formula	space group	system	theory	remark	result	expt.
LiOH (lithium hydroxide)	R3m	-1.5% strain applied along the [0001] axis	PBEsol	-	unit cell dimension a 3.411 angstrom; lattice constant c 6.632 angstrom; ρ_calc 1.785 g cm⁻³; average nearest-neighbor distance 1.296 angstrom; mean transverse strain ε_trans 0.205 %	unstrained LiOH (P4/nmm): density = 1.45 g/cm³ (298 K)
MnFePd3Ni3	Pmmm	-	r2SCAN	-	unit cell dimension a 3.685 angstrom; unit-cell edge length b 3.737 angstrom; lattice constant c 7.490 angstrom; ρ_calc 9.759 g cm⁻³; average nearest-neighbor distance 2.559 angstrom; minimum distance from Mn to its nearest neighbors 2.624 angstrom	-
B4C2Ge	R3m	at 3 GPa	PBE	-	unit cell dimension a 2.681 angstrom; lattice constant c 28.22 angstrom; ρ_calc 3.969 g cm⁻³; average nearest-neighbor distance 1.709 angstrom; average first-shell bond length around the B site 1.680 angstrom	-
ordered SnS1.75Te0.25	P3m1	-	r2SCAN+D3(BJ)	-	unit cell dimension a 3.704 angstrom; lattice constant c 24.30 angstrom; ρ_calc 4.754 g cm⁻³; average nearest-neighbor distance 2.607 angstrom; minimum distance from Te to its nearest neighbors 2.889 angstrom; maximum first-shell Te–neighbour separation r_max 2.889 angstrom	-
Al5C3N	P63/mmc	-1% strain applied along the [0001] axis	PBEsol	-	unit cell dimension a 3.337 angstrom; lattice constant c 20.62 angstrom; ρ_calc 3.088 g cm⁻³; average nearest-neighbor distance 1.951 angstrom; minimum distance from N to its nearest neighbors 1.927 angstrom; maximum first-shell N–neighbour separation r_max 1.983 angstrom	unstrained Al5C3N (P63mc): density = 3.039 g/cm³ (X-ray density, X-ray diffraction)
ordered W0.25Mo0.75S0.5Se1.5	Cm	-	r2SCAN+D3(BJ)	-	unit cell dimension a 26.41 angstrom; unit-cell edge length b 3.266 angstrom; lattice constant c 5.656 angstrom; ρ_calc 7.027 g cm⁻³; average nearest-neighbor distance 2.464 angstrom; conventional-cell β 102.0 degrees	-
Ni3Cu3Sn2	Amm2	(001) biaxial strain, ε = -0.75%	PBEsol	-	unit cell dimension a 4.214 angstrom; unit-cell edge length b 5.315 angstrom; lattice constant c 9.260 angstrom; ρ_calc 9.673 g cm⁻³; average nearest-neighbor distance 2.540 angstrom; minimum distance from Sn to its nearest neighbors 2.601 angstrom	-
ordered Hf0.75Ti0.25O2	Pmm2	-	LDA	-	unit cell dimension a 3.483 angstrom; unit-cell edge length b 6.981 angstrom; lattice constant c 5.072 angstrom; ρ_calc 9.579 g cm⁻³; average nearest-neighbor distance 1.987 angstrom	-
RbSrLaTeO6	F-43m	-0.8% biaxial strain in the (111) plane	PBE	doubtful: the cells may differ in a second way, such as a distortion that only some of them made, so their differences needn't come from the stated change	unit cell dimension a 8.674 angstrom; ρ_calc 5.456 g cm⁻³; average nearest-neighbor distance 2.180 angstrom; minimum distance from O to its nearest neighbors 1.963 angstrom; maximum first-shell O–neighbour separation r_max 1.968 angstrom; out-of-plane strain normal to (111) 3.341 %	-
MoReS2Se2	Cm	(100) biaxial strain, ε = +2%	PBE+D3(BJ)	-	unit cell dimension a 12.26 angstrom; unit-cell edge length b 3.229 angstrom; lattice constant c 5.739 angstrom; ρ_calc 7.467 g cm⁻³; average nearest-neighbor distance 2.428 angstrom; minimum distance from Se to its nearest neighbors 2.532 angstrom	-
anduoite (ruthenium diarsenide)	-	-	PBEsol	-	unit cell dimension a 5.432 angstrom; unit-cell edge length b 6.171 angstrom; lattice constant c 2.966 angstrom; ρ_calc 8.380 g cm⁻³; average nearest-neighbor distance 2.434 angstrom; minimum distance from As to its nearest neighbors 2.434 angstrom	a = 5.41, b = 6.17 Å (on the paper's own axes), density = 8.25 g/cm³ (marcasite, from X-ray cell)
PdCoOS	R3m	+2.4% strain applied along the [0001] axis	PBEsol	-	unit cell dimension a 2.990 angstrom; lattice constant c 19.53 angstrom; ρ_calc 7.034 g cm⁻³; average nearest-neighbor distance 2.035 angstrom; minimum distance from O to its nearest neighbors 2.009 angstrom; maximum first-shell O–neighbour separation r_max 2.009 angstrom	-
HfZr2TiO8	Pm	-3% biaxial strain in the (001) plane	PBEsol	-	unit cell dimension a 6.160 angstrom; unit-cell edge length b 3.824 angstrom; lattice constant c 9.816 angstrom; ρ_calc 3.856 g cm⁻³; average nearest-neighbor distance 1.917 angstrom; minimum distance from Ti to its nearest neighbors 1.774 angstrom	-
ordered W0.5Mo0.5S2	-	2D form	PBEsol	-	unit cell dimension a 3.144 angstrom; unit-cell edge length b 5.446 angstrom; average nearest-neighbor distance 2.393 angstrom; out-of-plane distance between the outermost atoms 3.124 angstrom	-
La8Ni2V2O17	C2	-	PBE+U	-	unit cell dimension a 11.31 angstrom; unit-cell edge length b 11.21 angstrom; lattice constant c 6.873 angstrom; conventional-cell β 113.7 degrees	-
TiCrN2	P4/mmm	-2.4% biaxial strain in the (110) plane	PBEsol	-	unit cell dimension a 2.920 angstrom; lattice constant c 4.034 angstrom; ρ_calc 6.176 g cm⁻³; average nearest-neighbor distance 2.017 angstrom; minimum distance from N to its nearest neighbors 2.017 angstrom; maximum first-shell N–neighbour separation r_max 2.100 angstrom	-
AlB3N4	Pmm2	at 1.5 GPa	PBE+D3(BJ)	-	unit cell dimension a 2.636 angstrom; unit-cell edge length b 6.150 angstrom; lattice constant c 4.701 angstrom; ρ_calc 2.516 g cm⁻³; average nearest-neighbor distance 1.498 angstrom; minimum distance from N to its nearest neighbors 1.365 angstrom	-
RbAlH4	I-4m2	-	PBEsol	-	unit cell dimension a 6.892 angstrom; lattice constant c 4.160 angstrom; ρ_calc 1.957 g cm⁻³; average nearest-neighbor distance 1.842 angstrom	-
Au3InSb	P2/m	-	PBEsol	-	unit cell dimension a 5.875 angstrom; unit-cell edge length b 4.802 angstrom; lattice constant c 7.652 angstrom; ρ_calc 12.74 g cm⁻³; average nearest-neighbor distance 2.772 angstrom; conventional-cell β 92.21 degrees	-
YSc2In2N5	R3m	-	PBE	-	unit cell dimension a 3.329 angstrom; lattice constant c 39.90 angstrom; ρ_calc 6.226 g cm⁻³; average nearest-neighbor distance 2.314 angstrom	-
CrMoCN	P3m1	-2% biaxial strain in the (0001) plane	PBEsol	-	unit cell dimension a 2.914 angstrom; lattice constant c 5.803 angstrom; ρ_calc 6.770 g cm⁻³; average nearest-neighbor distance 1.871 angstrom; minimum distance from Cr to its nearest neighbors 1.815 angstrom; maximum first-shell Cr–neighbour separation r_max 1.881 angstrom	-
ZnSnN2 (zinc tin nitride)	R3m	(0001) biaxial strain, ε = -1%	r2SCAN	-	unit cell dimension a 3.357 angstrom; lattice constant c 16.53 angstrom; ρ_calc 6.549 g cm⁻³; average nearest-neighbor distance 2.038 angstrom; minimum distance from Zn to its nearest neighbors 2.020 angstrom; maximum first-shell Zn–neighbour separation r_max 2.106 angstrom	-
orthorhombic Ag3Sn	-	(010) biaxial strain, ε = +3%	PBEsol	-	unit cell dimension a 4.930 angstrom; unit-cell edge length b 5.771 angstrom; lattice constant c 5.278 angstrom; ρ_calc 9.783 g cm⁻³; average nearest-neighbor distance 2.881 angstrom; minimum distance from Sn to its nearest neighbors 2.887 angstrom	Ag3Sn (Pmmn): a = 2.99, c = 4.81 Å (on the paper's own axes); unstrained Ag3Sn (Cu3Ti type (oP8), Pmmn): density = 9.93 g/cm³
ordered Sn0.25Si0.75	P3m1	at 3 GPa	PBEsol	-	unit cell dimension a 3.964 angstrom; lattice constant c 6.596 angstrom; ρ_calc 3.755 g cm⁻³; average nearest-neighbor distance 2.390 angstrom; minimum distance from Sn to its nearest neighbors 2.497 angstrom; maximum first-shell Sn–neighbour separation r_max 2.561 angstrom	-
In2SeS	R3m	+0.75% uniaxial strain along [0001]	PBE+D3(BJ)	-	unit cell dimension a 3.955 angstrom; lattice constant c 24.72 angstrom; ρ_calc 5.068 g cm⁻³; average nearest-neighbor distance 2.598 angstrom; minimum distance from S to its nearest neighbors 2.555 angstrom; maximum first-shell S–neighbour separation r_max 2.555 angstrom	-
β-HGaO2	Pmn21	-	r2SCAN	-	unit cell dimension a 2.958 angstrom; unit-cell edge length b 4.346 angstrom; lattice constant c 4.905 angstrom; ρ_calc 5.411 g cm⁻³; average nearest-neighbor distance 1.381 angstrom; minimum distance from Ga to its nearest neighbors 1.932 angstrom	HGaO2 (phase not stated): density = 5.23 g/cm³ (orthorhombic)
ordered W0.375Mo0.625	Cmm2	+1.2% strain applied along the [100] axis	r2SCAN	-	unit cell dimension a 3.198 angstrom; unit-cell edge length b 4.463 angstrom; lattice constant c 17.81 angstrom; ρ_calc 13.47 g cm⁻³; average nearest-neighbor distance 2.739 angstrom; minimum distance from W to its nearest neighbors 2.742 angstrom	-
HfZrTiN3	Imm2	-1.6% biaxial strain in the (001) plane	PBE	-	unit cell dimension a 3.116 angstrom; unit-cell edge length b 4.408 angstrom; lattice constant c 9.614 angstrom; ρ_calc 9.045 g cm⁻³; average nearest-neighbor distance 2.197 angstrom; minimum distance from Ti to its nearest neighbors 2.202 angstrom	-
orthorhombic iron disulfide	-	-0.8% strain applied along the [001] axis	PBE	-	unit cell dimension a 4.450 angstrom; unit-cell edge length b 5.414 angstrom; lattice constant c 3.363 angstrom; ρ_calc 4.917 g cm⁻³; average nearest-neighbor distance 2.228 angstrom; minimum distance from S to its nearest neighbors 2.228 angstrom	FeS2 (Pnnm): a = 4.445, b = 5.425, c = 3.386 Å (diffraction, on the paper's own axes); unstrained FeS2 (marcasite, Pnnm): density = 4.85 g/cm³
ordered Na1.5Li0.5O	Pn-3m	-	r2SCAN	-	unit cell dimension a 5.328 angstrom; ρ_calc 2.370 g cm⁻³; average nearest-neighbor distance 2.307 angstrom	-
Mn3AlC	Pm-3m	at 10 GPa	PBE	-	unit cell dimension a 3.747 angstrom; ρ_calc 6.435 g cm⁻³; average nearest-neighbor distance 2.029 angstrom	Mn3AlC (cubic antiperovskite, Pm-3m) at ambient pressure: a = 3.856 Å
ordered BaHf0.5Zr0.5O3	P4/mmm	-	PBE	-	unit cell dimension a 4.216 angstrom; lattice constant c 8.434 angstrom; ρ_calc 7.091 g cm⁻³; average nearest-neighbor distance 2.280 angstrom	-